1. cubic SrTaO3, +1.5% (110) biaxial strain: HSE volume per atom 13.2 Å3/atom
2. Pb3Hg2Te5 (R-3m, No. 166): GGA-PBEsol volume per atom 30.6 Å3/atom
3. Hf4NbCrN6 (Amm2, No. 38): HSE volume per atom 11.2 Å3/atom
4. chalcopyrite ZnSnP2, -1% (001) biaxial strain: GGA-PBEsol volume per atom 22.1 Å3/atom
5. Sc2Ti2BiSb (I4mm, No. 107): SevenNet-0 (machine-learned potential) volume per atom 21.9 Å3/atom
6. CH3N3O2Se (P-1, No. 2), under 8 GPa pressure: r2SCAN+D3(BJ) volume per atom 9.2 Å3/atom
7. Cu2AlBO4 (I-4, No. 82): r²SCAN volume per atom 9.4 Å3/atom
8. Co2PdSiO4 (Fmm2): GGA-PBEsol volume per atom 11.4 Å3/atom
9. ordered In0.25Ga0.375Al0.375As (P3m1, No. 156), 40% unlike-species pairs, P3m1 ordering: GFN1-xTB (tight binding) volume per atom 23.5 Å3/atom
10. Hf5Ga4 (P63/mcm, No. 193): HSE volume per atom 19.0 Å3/atom
11. SbNS2F6 (C2/m, No. 12), under 2 GPa pressure: LDA volume per atom 13.6 Å3/atom
12. Sb2B2PAs3 (Cm): PET-OMat-S (machine-learned potential) volume per atom 20.8 Å3/atom
13. NbRu2In (Fm-3m): GGA-PBEsol volume per atom 15.7 Å3/atom
14. RuPd4IrSi3 (Amm2, No. 38): HSE volume per atom 14.0 Å3/atom
15. C6HBr2N3O6 (C2, No. 5): r2SCAN+rVV10 volume per atom 13.6 Å3/atom; vs observed: volume = 14.61 Å³/atom (296 K, diffraction)
16. B2SbAs (Cm, No. 8): r2SCAN-L volume per atom 15.9 Å3/atom
17. ordered PbSn0.5Si0.5As2 (I-42m, No. 121): GGA-PBEsol volume per atom 29.6 Å3/atom
18. In2HfSiO7 (Cm, No. 8): r²SCAN volume per atom 13.5 Å3/atom
19. Ta2Te3 (C2/m, No. 12): r2SCAN+D3(BJ) volume per atom 26.3 Å3/atom; vs observed: volume = 25.83 Å³/atom (diffraction)
20. TiZrTaSe6 (P3m1, No. 156), -3% (0001) biaxial strain: r2SCAN+rVV10 volume per atom 22.1 Å3/atom
21. Pt5NiAg4 (P4/mmm): GGA-PBEsol volume per atom 15.1 Å3/atom
22. wurtzite InSb: r²SCAN volume per atom 35.3 Å3/atom; vs observed: InSb (F-43m): volume = 34.12 Å³/atom (diffraction)
23. NbRu3 (P63/mmc, No. 194): GGA-PBEsol volume per atom 14.3 Å3/atom
24. chalcopyrite AgAlSe2 (I-42d, No. 122), +1% (001) biaxial strain: GGA-PBEsol volume per atom 24.2 Å3/atom; vs observed: unstrained AgAlSe2 (I-42d): volume = 23.83 Å³/atom (diffraction)